{"compound": "VSnSe4", "space_group": "P2/m", "method": "PBE+D3(BJ)", "volume [Å³/atom]": 22.4}
{"compound": "LiAuSb", "space_group": "F-43m", "method": "DFT-r2SCAN", "volume [Å³/atom]": 21.6}
{"compound": "KNaTiO3", "space_group": "C2/c", "system": "-3% uniaxial strain along [010]", "method": "PET-OMAD-S (machine-learned potential)", "volume [Å³/atom]": 14.0}
{"compound": "NaCl-type YSb", "measured": "volume 29.28 Å³/atom (diffraction)", "method": "DFT-r2SCAN", "volume [Å³/atom]": 30.0}
{"compound": "CoAl3", "space_group": "P4/mmm", "system": "+0.8% biaxial strain in the (001) plane", "method": "MEAM (force field)", "volume [Å³/atom]": 14.2}
{"compound": "TaRuS4", "space_group": "P2_1/c", "system": "at 10 GPa", "method": "CHGNet 0.3.0 (machine-learned potential)", "volume [Å³/atom]": 15.5}
{"compound": "TaNb5N6", "space_group": "Imm2", "system": "-1% uniaxial strain along [001]", "method": "DFT-r2SCAN", "volume [Å³/atom]": 10.8}
{"compound": "TiVO4", "space_group": "Cmmm", "system": "+4.5% uniaxial strain along [001]", "method": "DFT-PBE", "volume [Å³/atom]": 10.5}
{"compound": "Zn2SSe", "space_group": "P63mc", "system": "+3% biaxial strain in the (0001) plane", "method": "PET-OMat-S (machine-learned potential)", "volume [Å³/atom]": 22.9}
{"compound": "SiSn", "space_group": "Imm2", "method": "DFT-r2SCAN", "volume [Å³/atom]": 27.2}
{"compound": "Zn4Te3S", "space_group": "Cm", "system": "+1% uniaxial strain along [010]", "method": "DFT-PBEsol", "volume [Å³/atom]": 25.7}
{"compound": "Ga4PAs3", "space_group": "P3m1", "method": "DFT (LDA)", "volume [Å³/atom]": 21.6}
{"compound": "alpha-CsCl", "system": "+0.5% biaxial strain in the (111) plane", "measured": "unstrained CsCl (Pm-3m): volume 34.84 Å³/atom (diffraction)", "method": "revPBE+D3", "volume [Å³/atom]": 39.0}
{"compound": "Hf2W2AlC3", "space_group": "P-3m1", "method": "DFT-r2SCAN", "volume [Å³/atom]": 13.2}
{"compound": "ZnInAlO4", "space_group": "Imma", "system": "-3% uniaxial strain along [010]", "method": "PET-OMat-S (machine-learned potential)", "volume [Å³/atom]": 11.3}
{"compound": "KGaSSe", "space_group": "P-6m2", "method": "rVV10", "volume [Å³/atom]": 29.1}